LDA run on Pd2CoNiO4 [#10], -1.5% uniaxial strain along [001] finished: electronic density of states near the Fermi level (within about 0.2 eV) = 0.603 states/eV per atom, degree of spin polarisation around E_F = 29.34 %, maximum local spin moment = 0.390 μB
PBE run on YPt2 [Fd-3m] finished: V/N = 19 A^3/atom [observed: volume 18.22 Å³/atom (diffraction)]
PBEsol run on PdCoOS [#160], +2% biaxial strain in the (11-20) plane (remark: doubtful) finished: electronic density of states near the Fermi level (within about 0.2 eV) = 0.476 states/eV per atom
optB86b-vdW+U run on 2H-copper scandium oxide [#194] finished: V/N = 13 A^3/atom [observed: volume 12.74 Å³/atom (290 K, diffraction)]
MACE-MPA-0 (machine-learned potential) run on IrCo [C2/m] finished: ΔH_f = 0.0 eV atom⁻¹
PBE+D3(BJ) run on TaMoS2Se2 [P-6m2], -3% biaxial strain in the (0001) plane finished: electronic density of states near the Fermi level (within about 0.2 eV) = 0.604 states/eV per atom, strain energy = 27.93 meV atom⁻¹, avg. in-plane stress (+ = tension) = -7.563 GPa
PBEsol run on Ti4InAlN2 [P-6m2], -1.2% biaxial strain in the (11-20) plane finished: V/N = 13 A^3/atom
HSE06 run on Pb4SnS2Te3 [#12], -0.5% biaxial strain in the (001) plane finished: theoretical minimum direct energy gap = 0.361 eV
vdW-DF-cx run on ordered Sn0.5Ge0.5S0.25Se0.75 [#6] finished: harmonic average of the effective mass of holes over crystal directions = 0.455 m_e
TPSS run on CdBr2 (cadmium bromide), two-dimensional crystal, on the lattice of HgBr2 finished: ionization energy = 7.4 eV
r2SCAN+D3(BJ) run on ordered W0.5Mo0.5S2 [#8], -2.4% biaxial strain in the (100) plane finished: harmonic average of the effective mass of holes over crystal directions = 0.805 m_e, strain energy = 20.68 meV atom⁻¹, avg. in-plane stress (+ = tension) = -7.851 GPa
rev-vdW-DF2 run on SnPd4Te5Se5 [#156] finished: V/N = 23 A^3/atom
GFN1-xTB (tight binding) run on ordered Ge0.2Si0.8 [#160], +1.5% biaxial strain in the (0001) plane, other dimensions held finished: average electron effective mass = 0.36 m_e
PBE run on RuCoCuAl [#216] finished: magnetization M = 0.4 μB/atom
PBE run on Sr2TiIrO6 [#124] finished: V/N = 12 A^3/atom
r2SCAN run on Fe3NiB2 [Fmm2], +2% biaxial strain in the (001) plane finished: electronic density of states near the Fermi level (within about 0.2 eV) = 0.401 states/eV per atom, degree of spin polarisation around E_F = -33.15 %, maximum local spin moment = 2.480 μB